F6KOs in R-3
functional: AM05
volume per atom: 16.5 A^3/atom
lab value: volume 15.14 Å³/atom (diffraction)

Ta2Pd in I4/mmm
functional: PET-OMat-S (machine-learned potential)
enthalpy of formation: -0.22 eV atom⁻¹

AuIn3Ta4 in P4/mmm
functional: SevenNet-l3i5 (machine-learned potential)
enthalpy of formation: 0.10 eV atom⁻¹

ordered TiSi0.5Sn0.5 in I-4m2
functional: DFT-LDA
volume per atom: 16.1 A^3/atom

BiMg2N in R-3m
functional: DFT-LDA
bulk elastic modulus: 79 GPa

Cu4Ti3 in I4/mmm, +0.5% uniaxial deformation along [001]
functional: r²SCAN
lowest zone-center optical phonon frequency (negative if imaginary): 116.5 cm-1

GeSSb2Te3 in R3m
functional: r²SCAN
remark: doubtful: the gap is so narrow that the bands may be inverted
conduction-band effective mass: 0.17 m0

Te2V in P-6m2, in the MoTe2 lattice
functional: TASK
net spin moment: 0.33 Bohr magnetons per atom

MoN2Ti in Amm2, in the WMoN2 lattice
functional: r²SCAN
calculated energy gap: 0.00 eV

I4LiNa2Tl in Cmmm, -0.5% biaxial strain parallel to (010)
functional: r²SCAN
length of lattice vector a: 9.295 Å
lattice constant b: 13.09 Å
c-axis length: 4.520 Å
D_calc: 4.620 g/cm3
mean nearest-neighbour (NN) spacing: 3.159 Å
shortest Tl–neighbor distance in the first coordination shell: 3.445 Å

Ruddlesden-Popper Ba2SnO4 in I4/mmm, +1.6% biaxial strain in the (001) plane
functional: rev-vdW-DF2
calculated energy gap: 2.52 eV

Ti2VSi3 in Amm2, -0.8% biaxial strain in the (100) plane
functional: GGA-PBEsol
average DOS within approximately ±0.2 eV of the Fermi level: 0.623 states/eV per atom
E_strained − E_unstrained: 0.968 meV atom⁻¹
mean biaxial stress (tension positive): -1.631 GPa